Calculated properties

zinc vanadium oxide ZnV2O4 (I41/amd), biaxial ε_∥ = +3%, (001) plane
functional: SOGGA
theoretical bandgap: 0.00 eV

intermetallic RuAl2 (Fddd), +1.2% strain applied along the [010] axis
functional: sX-LDA
theoretical bandgap: 0.22 eV
expt.: unstrained RuAl2 (Fddd): band gap 0.3 eV (polycrystal, 95% dense, Arrhenius fit of resistivity above 500 K)

SrRuTeO6 (P312)
functional: r2SCAN+SOC
theoretical bandgap: 0.40 eV

intermetallic Ta2NbMo3 (P4/mmm)
functional: PBEsol
theoretical bandgap: 0.00 eV

TiVMn4 (P-3m1)
functional: HSE06
theoretical bandgap: 0.00 eV

molybdenum manganese gallium carbide MoMnGaC (P-3m1)
functional: HSE06
theoretical bandgap: 0.00 eV

zirconium niobium gallium carbide ZrNbGaC (P3m1), ordering with P3m1 symmetry, 33% of pairs unlike
functional: HSE06
theoretical bandgap: 0.00 eV

rubidium nickel hydride Rb3NiH6 (Fm-3m)
functional: r²SCAN
theoretical bandgap: 0.00 eV